DFT results

According to r2SCAN+D3(BJ), triclinic Al2Ge4O11 (P-1) (uniaxial [010] strain of +1%) has a hole mass (harmonic mean over directions) of 3.340 m_e, an energy relative to the unstrained cell of 0.383 meV/atom and a uniaxial stress, positive in tension of 1.118 GPa.

At the PBE level, hexagonal Be5Zn (P6/mmm) shows a lowest optical phonon at the zone centre (negative if imaginary) of -173.7 cm⁻¹.

At the LAK level, Sr2IrO4 (I4/mmm) shows a computed band gap of 0.00 eV. Experiment gives Sr2IrO4 (layered perovskite, K2NiF4 type, I41/acd) a band gap of 0.7 eV (77 K, scanning tunnelling spectroscopy).

According to PBE, defect chalcopyrite HgGa2Se4 has a volume of 27.3 Å³/atom.

At the PBE level, monoclinic CoNiCuSn (P2_1/m) shows a lattice constant a of 4.713 Å, a lattice constant b of 4.276 Å, a lattice constant c of 5.350 Å, a density of 9.239 g/cm³, a mean distance to the nearest neighbour of 2.570 Å and a β of the conventional cell of 91.25 °.

At the PBE+D3(BJ) level, orthorhombic WMo2ReS8 (Pmm2) (uniaxial [001] strain of -0.75%) shows a volume of 17.1 Å³/atom.

At the PET-OMat-S (machine-learned potential) level, orthorhombic IrNiCu2Al4 (Pmmm) shows a lowest optical phonon at the zone centre (negative if imaginary) of 76.66 cm⁻¹.

According to PBE+D3(BJ), rhombohedral La2Se3 (R-3m) has a lattice constant a of 4.420 Å, a lattice constant c of 28.27 Å, a density of 5.359 g/cm³ and a mean distance to the nearest neighbour of 2.934 Å. Measurements on La2Se3 (I-43d) find a density of 6.32 g/cm³.